Crystal	Space group	Case	Theory	Remark	Result	expt.
Cs₂AgTaS₄	Fddd	-	DFT (PBEsol)	-	lattice constant a 5.876 Å; lattice constant b 14.07 Å; lattice constant c 24.40 Å; density 4.496 g/cm³; mean distance to the nearest neighbour 2.627 Å; mean distance from Ag to its 4 nearest neighbours 2.516 Å	a = 5.976, b = 14.098, c = 24.61 Å (diffraction, on the paper's own axes)
L11 NiCu	R-3m	(11-20) face, 4.9 Å film	DFT (PBEsol)	-	mean distance to the nearest neighbour 2.394 Å; distance between the film's outermost nuclei 3.643 Å; shortest distance between two atoms 2.372 Å	-
PbSnTe2	P4/mmm	(110) surface, 6.4 Å film	DFT (r2SCAN)	-	computed smallest direct gap 1.028 eV	-
ordered Si₀.₅Ge₀.₅C₇	Imm2	-	DFT (PBE)	-	formation energy 0.6 eV per atom	-
TaPbS₂	P6₃/mmc	(11-20) face, 6.8 Å film	DFT (PBEsol)	doubtful	density of states within about 0.2 eV of the Fermi level 0.308 states/eV per atom	-
In3Ga3P2As4	Pm	S substituting for P (next to 1 Ga and 3 In), 1 in 4	DFT (PBEsol)	-	lattice constant a 7.156 Å; lattice constant b 4.116 Å; lattice constant c 10.09 Å; mean distance from the doped site to its 4 nearest neighbours 2.574 Å; change in volume per atom 1.308 %	-
GeSn7	P-43m	neutral Sn vacancy (next to 4 Sn), 32-atom cell, Sn-rich	PBE+D3(BJ)	doubtful	formation energy 1.5 eV	-
HgGeSb₂	R3m	(11-20) face, 9.0 Å film	DFT-LDA	doubtful	density of states within about 0.2 eV of the Fermi level 0.206 states/eV per atom	-
ordered Ga₀.₂Al₀.₈As₀.₈Sb₀.₂	R3m	Ga_As⁰ defect (site 3 of 4), 40-atom cell	DFT (PBEsol)	-	mean outward shift of the defect site's first shell of neighbours -0.005 Å; largest shift of a host atom 0.080 Å	-
ordered InP₀.₂₅As₀.₇₅	Amm2	-	SevenNet-l3i5 (machine-learned potential)	-	formation energy -0.2 eV per atom	-
WSe₂ (tungsten diselenide)	-	Bi_W defect in a sheet, 1 in 12	DFT-LDA	-	lattice constant a 3.334 Å; height between the outermost atoms 3.344 Å; mean distance from the doped site to its 6 nearest neighbours 2.776 Å; change in area per atom 4.969 %	-
HfTiSi2	-	(100) film, about 7 Å thick (on the ordered crystal's own axes), with Ta for the outermost Ti	r2SCAN+rVV10	-	density of states within about 0.2 eV of the Fermi level 0.566 states/eV per atom	-
ordered SnS₁.₇₅Se₀.₂₅	Pm	2D sheet, 1 layer	optB88-vdW	doubtful: it includes the strain energy of another functional's geometry	formation energy -0.4 eV per atom	-
Al₆P₅N	P31m	-	PET-MAD-S 1.6 (machine-learned potential)	-	shear modulus (Hill average) 56.11 GPa; Young's modulus (Hill average) 140.9 GPa; elastic constant C11 176.5 GPa; elastic constant C12 63.98 GPa; elastic constant C13 45.21 GPa; elastic constant C33 203.8 GPa	-
MnFePtNi	P4mm	-	DFT (PBEsol)	-	lowest optical phonon at the zone centre (negative if imaginary) 107.5 cm⁻¹	-
RuIrO4	P-421m	neutral O vacancy (next to 1 Ir and 2 Ru), 24-atom cell, from the pure elements	DFT (PBEsol)	-	formation energy 3.9 eV	-